When GaAs (F-43m) is measured, the highest zone-centre phonon is 269.1 cm⁻¹ (polycrystal, 295 K, micro-Raman). PBE+D2 gives zinc blende GaAs (space group F-43m) (remark: without LO-TO splitting) a highest optical phonon frequency at Γ of 272 cm^-1.

DFT-PBEsol gives SnGeSiN4 (space group Cm) (-0.5% biaxial strain in the (001) plane) an effective mass of electrons of 0.29 m_e.

CHGNet 0.3.0+D3(BJ) (machine-learned potential) predicts that ordered Sn0.5Si0.5O2 (space group Cmmm) (-0.8% biaxial strain in the (100) plane) has an E(ε) − E(0) of 1.782 meV atom⁻¹ and a mean in-plane stress σ∥ (positive = tensile) of -3.662 GPa.

HSE06@PBE predicts that Ge2NBr (space group Pmn21) has a calculated direct gap Eg,dir of 1.533 eV.

Measurements on GaN (F-43m) find a band gap of 3.3 eV (zincblende, direct). GW (G₀W₀@PBE) gives zinc blende GaN (space group F-43m) a calculated band-gap energy of 2.62 eV.

PET-MAD-S 1.6 (machine-learned potential) gives SrMgBr4 (space group R-3m) (remark: without LO-TO splitting) a highest optical phonon frequency at Γ of 278 cm^-1.

When VN (Fm-3m) is measured, the volume is 8.79 Å³/atom (diffraction). DFT-PBE gives WC-type VN a volume per atom of 8.6 A^3/atom.

DFT-PBEsol predicts that ordered Zr0.5Ti0.5O2 (space group Pmma) (-0.75% uniaxial strain along [010]) has a maximum first-shell bond length around zirconium of 2.183 Å and an average transverse strain of 0.277 %.